Simulation summary

PdNi₄In [P-6m2] / GGA-PBEsol / mean atomic volume 12.8 Å³/atom
Pb₃ZrTi₂O₉ [Cm] / LDA (remark: doubtful: it includes the strain energy of another functional's geometry) / enthalpy of formation -2.66 eV/atom
CaSnO3 [P4/mbm], on the lattice of CaZrO3 / TASK / me* 0.32 m₀
ScInS₃ [Cmc2₁] / optB88-vdW (remark: doubtful: it includes the strain energy of another functional's geometry) / enthalpy of formation -1.46 eV/atom
RbBe₄As₃ [P4/mmm] / sX-LDA / calculated band gap 0.81 eV
CsY₂TlTe₄ [P-6m2] / GGA-PBEsol / calculated band gap 0.85 eV
NiGa₄ [P3₁21] / r²SCAN / mean atomic volume 16.0 Å³/atom
V₃Te₄Se₂ [P3m1] / rVV10 / enthalpy of formation -0.33 eV/atom
cesium silicofluoride [Fm-3m], +2% equibiaxial strain in (111), other strain components zero / HSE / average nearest-neighbour interatomic distance 2.043 Å / shortest Si–neighbor distance in the first coordination shell 1.699 Å / longest Si bond length in the first coordination shell 1.699 Å
Ir₂CoAl₃ [P4/mmm] / LAK (remark: doubtful: it includes the strain energy of another functional's geometry) / enthalpy of formation -0.89 eV/atom
W₅Ni [Cmmm] / HSE / mean atomic volume 15.0 Å³/atom
PtIn₄ [Im-3m] / optB88-vdW / mean atomic volume 27.0 Å³/atom
KTlCl₂ [R-3m] / SevenNet-0 (machine-learned potential) / B0 17 GPa
Ir4P4Se3S [R3] / HSEsol / calculated minimum direct band gap 2.826 eV / directional harmonic mean hole mass ⟨1/mh*⟩⁻¹ 0.413 m₀
InGaO₃ [P6₁] / GGA-PBEsol / me* 0.32 m₀
LiNbO3-type ZnSnO3 [R3c], +3.6% uniaxial strain along [1-100] / HSE / me* 0.23 m₀
Sr₄BiBr₅ [C2/m] / r²SCAN / enthalpy of formation -2.18 eV/atom
HfSn₄Se₁₀ [P-3m1], +0.75% (0001) biaxial strain / SevenNet-l3i5+D3(BJ) (machine-learned potential) / strain energy per atom 0.926 meV per atom / direction-averaged in-plane stress σip (positive for tension) 0.749 GPa
Al5GaP5As [Pmm2], +4.5% shear strain between [001] and [010] / HSE12s / calculated minimum direct band gap 1.986 eV / directional harmonic mean hole mass ⟨1/mh*⟩⁻¹ 0.330 m₀
YLuC₃N₆ [R3] / HSE / density 3.670 g cm⁻³ / average nearest-neighbour interatomic distance 1.418 Å / unit-cell parameter a 6.344 Å / lattice constant c 14.95 Å / mean Y-site bond distance (CN = 6) 2.359 Å
NaPrRuH₆ [P4/nmm] / HSE / max. atomic spin moment ms 1.903 μ_B
VSiC₂ [R3m] / GGA-PBEsol / Debye temperature ΘD from the average sound velocity 734.8 K
Rb₄NiO₄ [C2/m] / GGA-PBEsol / magnetization M 0.22 Bohr magnetons per atom
In3Al3P2As4 [P3m1], +0.75% biaxial strain in the (0001) plane / r²SCAN / me* 0.09 m₀
Fe₂Al [P-3m1] / GGA-PBEsol / B0 170 GPa
CsRbCu₂H₄ [F-43m] / LDA / enthalpy of formation -0.21 eV/atom
Pd₄Co₄Si₃Ge [I4mm] / GGA-PBEsol / N(E) within ~0.4 eV of EF 0.911 states/eV per atom / G_VRH 67.82 GPa / Hill Young's modulus EH 183.5 GPa / second-order elastic constant C11 328.2 GPa / second-order elastic constant C12 101.8 GPa / second-order elastic constant C13 175.0 GPa
ordered Sr₀.₈Ca₀.₂S [I4/mmm] / GGA-PBEsol / enthalpy of formation -2.18 eV/atom
Sr3NiSb2O9 [P-3m1] / PET-OMat-S (machine-learned potential) / min. optical phonon freq. at Γ (imag. as negative) -108.7 cm-1
full-Heusler Co₂FeSi / LDA / average Fermi velocity 1.922 10⁵ m/s / spin polarization P close to the Fermi level -72.14 % / max. atomic spin moment ms 2.685 μ_B [experiment: ordered moment = 2.6 μB (L2_1 full Heusler, for Fe, 300 K, XMCD at L2)]
LaIrAl6 [P4/mmm] / vdW-DF2 / mean atomic volume 20.9 Å³/atom
R-diniobium pentoxide, +1.5% equibiaxial strain in (100), other strain components zero / r2SCAN+rVV10 / calculated band gap 2.76 eV [experiment: unstrained Nb2O5 (U3O8 type): band gap = 3.3 eV]